Task: estimate the r2SCAN result for Al7BN8 (Cm, monoclinic).
Answer: stiffness coefficient c11 415 GPa, stiffness coefficient c12 109 GPa, stiffness coefficient c13 113 GPa, stiffness coefficient c22 421 GPa, stiffness coefficient c23 140 GPa and stiffness coefficient c33 429 GPa

Q: What does r2SCAN give for NdAgAs2 (P4/nmm)?
A: The V/N is 21.7 Å³ per atom.
Experiment gives NdAgAs2 (Pmmn) a volume of 21.34 Å³/atom (diffraction).

Q: What does r2SCAN+rVV10 give for Cs4K3NaBr8 (R-3m, rhombohedral)?
A: The abs(CQ) for Na is 0.386 MHz and the highest-frequency Na NQR line is 0.193 MHz.

Q: What does r2SCAN give for TiTa3 (P4/mmm)?
A: The Ta–Ta nearest-neighbor distance is 2.85 Å and the NN Ti–Ta separation is 2.85 Å.

Task: estimate the r2SCAN+U shifted to the HSE06 gap result for Sr2CoTaO6 (C2/m, monoclinic).
Answer: E_onset (direct absorption, α = 10/μm) 4.46 eV, absorption coefficient at 589 nm from direct transitions 0.00 per μm and theoretical maximum power conversion efficiency of a 0.5 μm thick solar cell from direct absorption 0.0 %

Task: estimate the r2SCAN result for Ta4ZnGaC2 (P-6m2).
Answer: modulus of rigidity (G) 115 GPa, Young's modulus 289 GPa, Poisson coefficient 0.26, crystallographic density Dx 12.9 g/cc, bulk modulus 201 GPa and universal elastic anisotropy (AU) 0.09

Q: What does r2SCAN give for Li2Mg2IrAuIn2 (P-4m2, tetragonal)?
A: The volume-specific absorption cross-section σ_abs/V of a small sphere in H₂O (400–700 nm) is 32 μm²/μm³ and the volume-specific absorption cross-section σ_abs/V of a small sphere in H₂O (700–1350 nm) is 3.0 μm²/μm³.

Q: What does r2SCAN+rVV10 give for Tl2SrCaBr6 (R3)?
A: The calculated smallest direct gap including spin–orbit coupling (SOC) is 4.12 eV.

Task: estimate the r2SCAN+rVV10 result for Cs2La2ZrSe6 (C2/m, monoclinic).
Answer: Cs-site Vzz -10.2 ×10²¹ V/m², electric field gradient asymmetry η at the cesium nucleus 0.20, abs(CQ) for Cs 0.846 MHz, highest-frequency Cs NQR line 0.181 MHz, La-site Vzz 4.90 ×10²¹ V/m² and electric field gradient asymmetry η at the lanthanum nucleus 0.02

Task: estimate the r2SCAN result for MnIrSi (P-62m, hexagonal).
Answer: local magnetic moment on Mn 3.78 μ_B and local magnetic moment on Ir 0.21 μ_B
Experiment gives MnIrSi (Pnma) an ordered moment of 3.8 μB (for Mn, non-collinear cycloidal magnetic structure, neutron scattering).

Q: What does r2SCAN give for LaAgIn3 (C2/m, monoclinic)?
A: The formation energy per atom is -0.39 eV atom⁻¹.

Task: estimate the r2SCAN+rVV10 result for AgTcH2F8 (P-1).
Answer: formation energy per atom -1.91 eV atom⁻¹

Q: What does r2SCAN give for NiCu2Ga8 (C2/m)?
A: The formation energy per atom is -0.04 eV atom⁻¹.

Task: estimate the r2SCAN result for CrFe2Ni6 (Fmmm, orthorhombic).
Answer: stiffness coefficient c44 137 GPa, stiffness coefficient c55 140 GPa and stiffness coefficient c66 125 GPa

Task: estimate the r2SCAN result for Ca2AgGe2Si (Fmmm, orthorhombic) (remark: metallic, and in good metals electrons carry most of the heat).
Answer: Pugh's ratio B/G 1.49, compressional wave velocity 5.11 km s⁻¹, transverse acoustic velocity 3.04 km s⁻¹, average sound velocity 3.37 km s⁻¹, T_Debye 356 K and minimum lattice thermal conductivity κ_min 0.79 W m⁻¹ K⁻¹

Q: What does r2SCAN give for SrCaAu4In2 (R-3m, rhombohedral)?
A: The hyperbolic spectral bandwidth Δ(ħω) is 0.00 eV and the avg. Im ε_inter for λ from 800 to 2500 nm is 23.